DFT results

Task: estimate the DFT-HSE06 result for hexagonal WO3 (P6/mmm, hexagonal).
Answer: calculated band gap 1.70 eV
As measured, WO3 (P6/mmm) has a band gap of 2.81 eV (nanostructure, UV-vis diffuse reflectance).

Q: What does PBEsol+U give for ordered Na0.5Li0.5IrO2 (P2/m, monoclinic)?
A: The calculated band gap is 1.24 eV.

Task: estimate the DFT-PBE result for FeGa2Te4 (P-42m) (at 3 GPa).
Answer: lattice constant a 5.838 Å, lattice constant c 5.913 Å, density 5.815 g/cm³, mean distance to the nearest neighbour 2.586 Å, shortest distance from Te to its first shell of neighbours 2.563 Å and longest distance from Te to its first shell of neighbours 2.643 Å

Task: estimate the DFT-PBE result for NaAuO2 (P-1, triclinic) (constrained to the NaMnO2 lattice).
Answer: hole mass (harmonic mean over directions) 2.177 m_e

Task: estimate the DFT-PBEsol result for Pb2SnTiO6 (P4mm, tetragonal).
Answer: density 8.534 g/cm³, mean distance to the nearest neighbour 2.049 Å, lattice constant a 5.619 Å, lattice constant c 4.172 Å and mean distance from the Sn site to its 6 nearest neighbours 2.066 Å

Task: estimate the DFT-PBEsol result for ordered Pd2Ge0.5Si0.5 (P-6m2, hexagonal).
Answer: volume 14.2 Å³ per atom

Q: What does MACE-MPA-0 (machine-learned potential) give for ordered SrZr0.5Hf0.5O3 (P4mm, tetragonal)?
A: The lowest optical phonon at the zone centre (negative if imaginary) is 40.48 cm⁻¹.

Task: estimate the LAK result for AlAgO3 (Pm-3m, cubic) (remark: doubtful: it includes the strain energy of another functional's geometry).
Answer: formation energy 0.14 eV per atom

Task: estimate the MACE-MPA-0 (machine-learned potential) result for Sr2TiHfO6 (P4/mmm).
Answer: volume 13.3 Å³ per atom

Task: estimate the DFT-PBEsol result for Cu2InScO4 (P2/m, monoclinic) (remark: without LO-TO splitting).
Answer: highest zone-center phonon 671 cm⁻¹

Q: What does DFT-PBEsol give for TiPd6Ge3Si3 (P-6m2, hexagonal)?
A: The volume is 15.3 Å³ per atom.

Q: What does PET-OMat-S (machine-learned potential) give for CuGaAl (R-3m, rhombohedral)?
A: The volume is 16.2 Å³ per atom.

Task: estimate the DFT-PBEsol result for B2 LaMg (-1% isotropic strain within the (110) plane).
Answer: volume 30.5 Å³ per atom
In the lab, unstrained LaMg (Pm-3m) shows a volume of 31.29 Å³/atom (diffraction).

Task: estimate the MACE-MPA-0+D3(BJ) (machine-learned potential) result for cubic perovskite KTaO3 ([110] axis strained uniaxially by +1.5%).
Answer: energy relative to the unstrained cell 2.322 meV/atom and uniaxial stress, positive in tension 3.866 GPa

Q: What does MACE-MPA-0 (machine-learned potential) give for Zn3Ga2O6 (R3m, rhombohedral) (-1% isotropic strain within the (0001) plane)?
A: The volume is 11.5 Å³ per atom.

Q: What does PET-OMat-S (machine-learned potential) give for ordered Cd0.5Zn0.5O (R3m, rhombohedral) (+2% (0001) biaxial strain, out-of-plane dimension fixed) (remark: without LO-TO splitting)?
A: The highest zone-center phonon is 488 cm⁻¹.

Task: estimate the DFT-PBEsol result for Sn2GeSiO8 (C2) (-3% uniaxial strain along [100]).
Answer: calculated band gap 2.58 eV

Q: What does DFT-HSE06 give for Ba2SnTiO6 (P4/mmm, tetragonal) (initial space group P4/mmm)?
A: The calculated band gap is 3.74 eV.

Task: estimate the DFT-PBE result for NiSe (R-3m).
Answer: density 7.343 g/cm³, mean distance to the nearest neighbour 2.497 Å, lattice constant a 3.528 Å, lattice constant c 8.665 Å and mean distance from the Se site to its 6 nearest neighbours 2.497 Å
Experiment gives NiSe (mäkinenite (γ), R3m) a density of 7.22 g/cm³ (calculated from X-ray cell).

Q: What does DFT-PBEsol give for ZrN (P63/mmc, hexagonal) ([0001] axis strained uniaxially by +0.5%)?
A: The volume is 11.8 Å³ per atom.
Experiment gives unstrained ZrN (Fm-3m) a volume of 11.99 Å³/atom (diffraction).

Q: What does DFT-PBE give for InMnO3 (P63/mmc, hexagonal) (AFM, alternating (0001) planes) (remark: doubtful: it includes the strain energy of another functional's geometry)?
A: The energy relative to the ferromagnetic start is 4.22 meV per Mn atom.

Q: What does DFT (LDA) give for ordered Sn0.5Si0.5O2 (Pc, monoclinic) (+2% isotropic strain within the (001) plane)?
A: The electron effective mass is 0.58 electron masses.

Task: estimate the DFT (LDA) result for Pd3P (I-4).
Answer: volume 13.7 Å³ per atom
In the lab, Pd3P (Pnma) shows a volume of 14.35 Å³/atom (diffraction).

Task: estimate the DFT-HSE06 result for a two-dimensional (2D) nanosheet of MoS3 (+1.5% uniaxial strain along the shortest lattice vector, other dimensions fixed) (remark: doubtful: the cells may differ in a second way, such as a distortion that only some of them made, so their differences needn't come from the stated change).
Answer: calculated smallest direct gap 2.138 eV

Q: What does PBE0 give for orthorhombic perovskite KNbO3 (+1.5% [100]/[010] shear strain)?
A: The calculated band gap is 4.08 eV.

Task: estimate the PET-OMat-S (machine-learned potential) result for Au2AgSn (P-6m2, hexagonal).
Answer: lowest optical phonon at the zone centre (negative if imaginary) 69.42 cm⁻¹

Q: What does optB88-vdW give for TiNbN2 (P-6m2, hexagonal)?
A: The density of states within about 0.2 eV of the Fermi level is 0.517 states/eV per atom, the mean Fermi velocity is 2.238 10⁵ m/s, the spin polarisation near the Fermi level is -12.97 % and the largest spin moment on one atom is 0.483 μB.

Task: estimate the DFT-PBEsol result for wurtzite CdS.
Answer: volume 24.8 Å³ per atom
In the lab, CdS (P63mc) shows a volume of 25.12 Å³/atom (diffraction).

Task: estimate the PBEsol+U result for HgV2P4O14 (P-1, triclinic).
Answer: magnetic moment 0.19 μB per atom

Q: What does PET-OMat-S+D3(BJ) (machine-learned potential) give for TaNb2AsO10 (Amm2, orthorhombic)?
A: The lowest optical phonon at the zone centre (negative if imaginary) is 54.07 cm⁻¹.

Task: estimate the vdW-DF result for LiNiO2 (P4/mmm).
Answer: volume 8.5 Å³ per atom

Task: estimate the revPBE result for SnSiO3 (Pm-3m).
Answer: hole mass (harmonic mean over directions) 0.418 m_e, shear modulus (Hill average) 119.3 GPa, Young's modulus (Hill average) 299.0 GPa, elastic constant C11 272.4 GPa and elastic constant C12 166.1 GPa